1. cubic ReO3: r2SCAN meta-GGA V/N 13.1 Å³ per atom [measured: volume 13.02 Å³/atom (diffraction)]
2. tetragonal Ni3Zr8Ge (space group No. 89): PET-OMat-S (machine-learned potential) V/N 18.9 Å³ per atom
3. trigonal PbMg2S3 (space group No. 164): DFT (PBEsol) V/N 20.1 Å³ per atom
4. tetragonal PtRu (space group No. 123): DFT (PBEsol) V/N 14.1 Å³ per atom
5. Zr3SiC (space group Pm-3m): DFT (PBEsol) V/N 17.4 Å³ per atom
6. monoclinic Sn2TiSe6 (space group No. 12): optB86b-vdW V/N 24.8 Å³ per atom
7. tetragonal ZnRu2P (space group No. 123): r2SCAN meta-GGA V/N 12.8 Å³ per atom
8. monoclinic SnCdAsSb (space group No. 8): r2SCAN meta-GGA V/N 31.7 Å³ per atom
9. trigonal Zr3S2Se4 (space group No. 164): rVV10 V/N 25.1 Å³ per atom
10. trigonal MoNbS3Se (space group No. 156), uniaxial strain ∥ [11-20]: -0.75%: HSE06+D3(BJ) V/N 17.8 Å³ per atom
11. tetragonal ZnNiCoGe (space group No. 119): DFT (PBEsol) V/N 11.5 Å³ per atom
12. tetragonal CuSr2LiO4 (space group No. 123): optB88-vdW V/N 13.4 Å³ per atom
13. Ti6NbMoC4 (space group R3m): SevenNet-l3i5 (machine-learned potential) V/N 13.2 Å³ per atom
14. orthorhombic GaAgSSe (space group No. 24): DFT (PBEsol) V/N 22.5 Å³ per atom
15. In3Al3NP5 (space group P3m1), +0.5% uniaxial strain along [1-100]: r2SCANh V/N 21.2 Å³ per atom
16. tetragonal ScFe2MoN (space group No. 123): DFT (PBEsol) V/N 12.1 Å³ per atom
17. orthorhombic Hg2Zn2SSe2Te (space group No. 25): r2SCAN+D3(BJ)-ATM V/N 26.1 Å³ per atom
18. monoclinic Sb2BiPTe2Se4 (space group No. 8): r2SCAN+D3(BJ) V/N 28.9 Å³ per atom
19. cubic Rh3HfB (space group No. 221): r2SCAN meta-GGA V/N 13.7 Å³ per atom
20. RbTaF3 (space group Pm-3m): r2SCAN+SOC V/N 16.1 Å³ per atom
21. MgY3C (space group Pm-3m), +3% uniaxial strain along [110]: AM05 V/N 24.4 Å³ per atom
22. tetragonal AlBa (space group No. 139): PET-OMAD-S (machine-learned potential) V/N 32.7 Å³ per atom
23. tetragonal GaAgMg2S4 (space group No. 121): r2SCAN+rVV10+SOC V/N 21.9 Å³ per atom
24. rhombohedral Hg3BeTeS3 (space group No. 160): optB88-vdW V/N 25.4 Å³ per atom